formula & space group & case & functional & remark & result & lab value \\
\hline
SrCuTeO$_{6}$ & #149 & - & PBEsol+SOC & - & calculated band-gap energy 0.0 eV & - \\
Na$_{2}$BrI & - & freestanding sheet, on the lattice of Ag2BrI & HSEsol & - & calculated smallest direct gap 4.373 eV & - \\
Zr3PtNiMnAl3 & P-6 & - & mBEEF & - & volume 16 Å^3/atom & - \\
MnCo$_{2}$ & #227 & - & GGA-PBEsol & without LO-TO splitting & highest-frequency Γ mode without LO–TO splitting 439 cm^-1 & - \\
Sc$_{3}$GaO$_{6}$ & #146 & - & r²SCAN & - & D$_{calc}$ 4.439 g/cc; mean nearest-neighbor separation 2.016 Å; unit-cell edge length a 5.262 Å; lattice constant c 14.06 Å; average nearest-neighbor distance at the 6-coordinate Ga site 2.029 Å & - \\
MoPt$_{2}$Al$_{4}$ & #166 & - & r²SCAN & - & D$_{calc}$ 9.041 g/cc; mean nearest-neighbor separation 2.543 Å; unit-cell edge length a 4.272 Å; lattice constant c 20.71 Å; average nearest-neighbor distance at the 14-coordinate Mo site 2.819 Å & - \\
antifluorite Be$_{2}$C & - & - & RPA@r2SCAN & - & formation energy -0.4 eV per atom & formation enthalpy = -28 kcal/mol (cubic) \\
Rb$_{2}$MnFeC$_{6}$N$_{6}$ & #225 & - & vdW-DF-cx & doubtful: it includes the strain energy of another functional's geometry & formation energy -0.1 eV per atom & - \\
Mn$_{4}$Be$_{3}$S$_{6}$Se & #160 & - & GGA-PBEsol & - & magnetization M 1.3 μB/atom & - \\
Ni2CoAl3 & P3m1 & - & mBEEF & - & N(E) within ~0.2 eV of E$_{F}$ 0.541 states/eV per atom; DOS spin polarization near E$_{F}$ -26.47 %; largest local magnetic moment (spin contribution) 1.696 μ_B & - \\
CuInSbTe$_{4}$ & #74 & - & TASK & - & N(E) within ~0.4 eV of E$_{F}$ 0.494 states/eV per atom & - \\
BaPdBi$_{2}$ & #63 & - & GGA-PBEsol & without LO-TO splitting & highest-frequency Γ mode without LO–TO splitting 155 cm^-1 & - \\
FeCo$_{3}$Pd & #2 & +1.5% uniaxial strain along [010] & EAM (force field) & - & strain energy per atom 0.977 meV per atom; uniaxial stress (tension positive) 1.812 GPa & - \\
Mg2V2O7 & P-1 & +1.5% biaxial strain in the (001) plane & HSE06 & - & unit-cell edge length a 4.995 Å; b lattice parameter 5.508 Å; lattice constant c 10.54 Å; D$_{calc}$ 3.215 g/cc; mean nearest-neighbor separation 1.750 Å; minimum distance from O to its nearest neighbors 1.618 Å & Mg2V2O7 (triclinic, P-1): a = 4.93, b = 5.42, c = 10.679 Å (powder XRD, on the paper's own axes); unstrained Mg2V2O7 (triclinic, P-1): density = 3.1 g/cm³ (observed density) \\
ZrSn$_{2}$S$_{4}$Se$_{2}$ & #8 & - & rev-vdW-DF2 & - & formation energy -0.8 eV per atom & - \\
Pb$_{5}$S$_{2}$SeTe$_{2}$ & #107 & +1.6% biaxial strain in the (110) plane & GGA-PBEsol & doubtful & directionally averaged hole effective mass (harmonic mean) 0.294 mₑ & - \\
CaSc$_{2}$O$_{4}$ & #227 & - & r²SCAN & - & compression modulus 146 GPa & - \\
Cu$_{2}$HgGeSe$_{3}$Te & #39 & - & r²SCAN & - & volume 25 Å^3/atom & - \\
Na$_{3}$ScCl$_{6}$ & #148 & on the lattice of Na3LuCl6 & PET-OMAD-S+D3(BJ) (machine-learned potential) & - & shear modulus (VRH average) 10.55 GPa; VRH Young's modulus 27.17 GPa; c$_{11}$ 31.40 GPa; c$_{12}$ 12.74 GPa; c$_{13}$ 16.80 GPa; c$_{33}$ 39.20 GPa & - \\
Ag$_{7}$In & #225 & - & rVV10 & - & N(E) within ~0.2 eV of E$_{F}$ 0.205 states/eV per atom & - \\
Pd$_{9}$CuSn$_{2}$ & #123 & - & GGA-PBEsol & - & volume 15 Å^3/atom & - \\
C$_{12}$H$_{18}$Cd$_{2}$Cl$_{4}$N$_{6}$Te$_{2}$ & #2 & - & PBEsol+D3(BJ) & - & calculated band-gap energy 1.9 eV & - \\
Ag$_{2}$Cu$_{3}$ & #166 & on the lattice of Rh2Cu3 & r²SCAN & - & calculated band-gap energy 0.0 eV & - \\
Co2ZnSn4 & R-3m & - & r²SCAN & - & unit-cell edge length a 4.215 Å; lattice constant c 26.00 Å; D$_{calc}$ 8.194 g/cc; mean nearest-neighbor separation 2.565 Å & - \\
Cd$_{2}$TiO$_{4}$ & #95 & - & GGA-PBEsol & - & calculated smallest direct gap 1.857 eV & - \\
Fe$_{2}$SiGe & #4 & - & HSE06 & - & largest local magnetic moment (spin contribution) 2.314 μ_B & - \\
Co3Ir2Si5 & C2/m & - & r²SCAN & - & D$_{calc}$ 9.775 g/cc; mean nearest-neighbor separation 2.315 Å; unit-cell edge length a 13.05 Å; b lattice parameter 3.611 Å; lattice constant c 5.335 Å; lattice angle β of the conventional cell 108.6 degrees & - \\
Ca$_{2}$YTe$_{3}$ & #164 & - & HSE06 & - & calculated band-gap energy 0.0 eV & - \\
FrCs$_{3}$H$_{4}$O$_{4}$ & #1 & P1 order with 45% unlike pairs & HSE06 & - & calculated band-gap energy 5.0 eV & - \\
Ti2GeN & P63/mmc & +6.75% shear strain between [0001] and [1-100] & GGA-PBEsol & - & N(E) within ~0.2 eV of E$_{F}$ 0.520 states/eV per atom; strain energy per atom 23.43 meV per atom; shear stress 8.885 GPa & - \\
Rh$_{8}$AgAu & #10 & - & PET-OMat-S (machine-learned potential) & - & lowest q = 0 optical phonon frequency ν$_{opt}$ (minus sign if imaginary) 59.16 cm^-1 & - \\
Ru$_{6}$CoNi & #200 & - & GGA-PBEsol & doubtful & magnetization M 0.1 μB/atom & - \\